DFT results

We ran PET-OMat-S (machine-learned potential) on a neutral La vacancy in La4Mg3Zn (Im-3m) (32-atom cell, from the pure elements) and found that its defect formation energy is 1.72 eV.
We ran LDA on O$_3$Pb$_2$Sn (No. 11) and found that its formation energy is -1.40 eV/atom.
When the (11$\bar{2}$0) Al$_3$As$_5$Ga$_2$ surface (No. 160) (8.1 Å thick film) is calculated with PBE, the specific surface energy is 0.64 J/m^2.
When the (001) face of cobalt (Co) (No. 227) (6.0 Å thick film) is calculated with PBEsol, the average DOS within approximately ±0.2 eV of the Fermi level is 1.373 states/eV per atom, the spin polarisation in the vicinity of the Fermi level is -71.37 % and the maximum local spin moment is 1.863 Bohr magnetons.
When CoFe$_2$Mn (No. 99) is calculated with MEAM (force field), the B$_0$ is 178 GPa.
When AlMo$_3$ (No. 71) is calculated with r2SCAN+rVV10 (remark: doubtful: it includes the strain energy of another functional's geometry), the formation energy is -0.10 eV/atom.
We ran PET-OMAD-S+D3(BJ) (machine-learned potential) on Mo$_2$S$_2$Se$_4$W (No. 8) (remark: without LO-TO splitting) and found that its top zone-centre optical mode is 415 cm^-1.
When a Br atom occupying a Se lattice site (site 2 of 4) in MoSe$_4$W (No. 164) (substitution level 1/24) is calculated with PBE+D3(BJ), the cell length a is 3.274 Å, the cell length c is 25.57 Å, the average distance from the impurity site to the 3 nearest atoms is 2.645 Å and the volume change per atom is -0.096 %.
We ran PBEsol on the (110) CoMnNiPt surface (No. 25) (8.5 Å thick film) and found that its E$_{vac}$ − E$_F$ is 5.03 eV.
When the (100) CuO$_2$Sn surface (No. 129) (5.7 Å thick film) is calculated with PBE, the E$_{vac}$ − E$_F$ is 4.73 eV.
We ran PBE on the (111) Al$_3$Zn surface (No. 221) (7.0 Å thick film) (remark: doubtful) and found that its average DOS within approximately ±0.2 eV of the Fermi level is 0.435 states/eV per atom.
In the lab, GeS (Pnma) shows a band gap of 1.6 eV (nanostructure, 60 layers, absorption edge). We ran LDA on a sheet of orthorhombic germanium monosulfide (1L) (remark: doubtful: it relaxed to a cell whose proportions differ from the given one's by over 8%) and found that its calculated band gap is 1.22 eV.
When a sheet of S$_2$Se$_2$SnTi (No. 10) (2 monolayers) is calculated with LDA, the E$_{vac}$ − E$_F$ is 6.13 eV.
We ran r2SCAN on a neutral Sb-on-As antisite (site 2 of 4) in Ga5As4Sb (Cm) (30-atom cell, from the pure elements) (remark: doubtful: it includes the strain energy of another functional's geometry) and found that its defect formation energy is 0.56 eV.
We ran PET-MAD-S 1.6 (machine-learned potential) on CdCsLaN$_2$ (No. 36) and found that its G$_{VRH}$ is 25.70 GPa and its Hill Young's modulus E$_H$ is 67.17 GPa.
We ran GLLB-SC on Ga2SeS (P63mc) and found that its hole effective mass m$_h$* harmonically averaged over directions is 0.441 m_0.
We ran PET-OMat-S (machine-learned potential) on a Se atom occupying a Te lattice site in SiSnTe (No. 129) (substitution level 1/8) (remark: doubtful: it includes the strain energy of another functional's geometry) and found that its energy of substitution is -0.31 eV.
We ran SevenNet-0 (machine-learned potential) on neutral antisite S on the Co sublattice in cobalt antimony sulfide (CoSbS) (No. 198) (24-atom simulation cell, with respect to the elemental phases) and found that its defect formation energy is 1.01 eV.
When a neutral missing C atom (site 1 of 3) in a sheet of C$_3$PbSi$_3$Sn (32-atom simulation cell, with respect to the elemental phases) is calculated with MACE-MPA-0 (machine-learned potential), the defect formation energy is 2.99 eV.
When a neutral Ga vacancy in GaAlNP (Pmm2) (32-atom cell, from the pure elements) is calculated with PBEsol, the defect formation energy is 2.41 eV.
When a neutral missing Nb atom (site 2 of 2) in LaNb$_2$O$_8$Y (No. 5) (24-atom host supercell) is calculated with PBEsol, the calculated largest spacing between adjacent energy levels near the Fermi level is 2.623 eV and the calculated occupied-unoccupied gap is 0.546 eV.
We ran GFN1-xTB (tight binding) on Al$_3$As$_2$Ga$_3$P$_4$ (No. 8) and found that its atomic volume is 22.1 Å^3/atom.
In the lab, bulk GeO2 (rutile, P42/mnm) shows a band gap of 4.68 eV (10 K, optical absorption). When the (100) alpha-PbO2-type germanium dioxide surface (6.5 Å thick film) is calculated with LDA, the calculated smallest valence-to-conduction band gap at the same k-point is 1.951 eV.
When NaLiN2O6 (R-3) is calculated with mBJ, the calculated band gap is 5.08 eV.